Calculated properties

* Hg3Se2Te (P63mc): PET-OMAD-S+D3(BJ) (machine-learned potential) (remark: without LO-TO splitting) highest zone-center phonon 182 cm⁻¹
* B$_4$N$_7$Sb$_3$ (Cm), at 2 GPa: LAK electron effective mass 0.29 electron masses
* F$_2$HSc (P4/mmm): GGA-PBE calculated band gap 3.06 eV
* HfZrNb2O8 (C222): r²SCAN formation energy -3.22 eV per atom
* MoVS4, sheet, +2% uniaxial strain in its plane, at right angles to a shortest lattice vector, other dimensions held: MACE-MPA-0 (machine-learned potential) energy relative to the unstrained cell 4.220 meV/atom, uniaxial stress, positive in tension 2.275 N/m
* β-disodium disulfide (P6$_3$/mmc), under uniaxial strain of -1% in the [0001] direction: PBE+D3(BJ) volume 21.1 Å³ per atom; vs experimental value: unstrained NaS (R-3m): volume 26.23 Å³/atom (diffraction)
* CN$_2$Nb$_3$Ta$_3$ (P3m1): GGA-PBEsol formation energy -0.86 eV per atom
* B$_3$Ta$_4$ (R3m): GGA-PBE density of states within about 0.2 eV of the Fermi level 0.499 states/eV per atom
* CoCr$_4$MgO$_8$ (F$\bar{4}$3m): GGA-PBEsol (remark: not the ground state; doubtful: the gap is so narrow that the bands may be crossed or inverted) calculated band gap 0.05 eV
* CSi7 (Pm): PET-OMat-S (machine-learned potential) shear modulus (Hill average) 64.04 GPa, Young's modulus (Hill average) 157.9 GPa, Poisson's ratio (Hill average) 0.233, Vickers hardness (empirical estimate) 9.670 GPa, longitudinal speed of sound in a polycrystal 8.620 km/s, transverse speed of sound in a polycrystal 5.085 km/s
* N$_2$VZr (P4/mmm): GGA-PBEsol (remark: doubtful) spin polarisation near the Fermi level 25.59 %, largest spin moment on one atom 0.520 μB
* FeNi$_2$ (Cmcm): SevenNet-0 (machine-learned potential) volume 11.1 Å³ per atom